Compound	Symmetry	System	Functional	Remark	Result	experimental value
Al₃As₂Sb	I-4m2, tetragonal	(001) plane strained biaxially by -4.5%	r²SCAN	-	energy relative to the unstrained structure 37.34 meV atom⁻¹; mean in-plane stress σ∥ (positive = tensile) -5.612 GPa	-
Al5Sb3O3	Pmm2	-	HSE06	-	lowest optical phonon frequency at Γ (imaginary shown as negative) -122.6 cm-1	-
CsK₂InCl₆ (cesium potassium indium chloride)	R-3, rhombohedral	-	PET-OMAD-S (machine-learned potential)	-	Voigt–Reuss–Hill shear modulus 5.49 GPa; polycrystalline Young's modulus (Hill) 14.66 GPa; elastic tensor component C11 25.96 GPa; elastic tensor component C12 13.39 GPa; elastic tensor component C13 9.87 GPa; elastic tensor component C33 18.96 GPa	-
intermetallic HfNbMn₂	P4/mmm, tetragonal	-	PET-OMat-S (machine-learned potential)	-	elastic tensor component C44 46.07 GPa; Hill-averaged Poisson ratio 0.329; vL (polycrystal) 4.960 km s⁻¹; transverse sound velocity vt of the polycrystalline aggregate 2.507 km s⁻¹; θD from the mean sound velocity 338.7 K	-
NaLi₂AsBr₆	R-3, rhombohedral	-	MS1	-	volume per atom 27 Å^3/atom	-
intermetallic TiMnMo	Imma, orthorhombic	-	PBEsol	-	formation energy per atom -0.1 eV per atom	-
beta-vanadium pentoxide	-	-1.2% [100] uniaxial strain	r2SCAN+D3(BJ)	without LO-TO splitting	maximum zone-center phonon frequency (no LO-TO splitting) 1104 cm-1	unstrained V2O5 (P21/m): highest zone-centre phonon 1017 cm⁻¹ (powder, Raman spectroscopy)
intermetallic Pd₂AuIn	P4/mmm, tetragonal	-	r²SCAN	-	elastic tensor component C13 130.3 GPa; elastic tensor component C33 206.0 GPa; elastic tensor component C44 75.41 GPa; Hill-averaged Poisson ratio 0.336; vL (polycrystal) 4.188 km s⁻¹; transverse sound velocity vt of the polycrystalline aggregate 2.083 km s⁻¹	-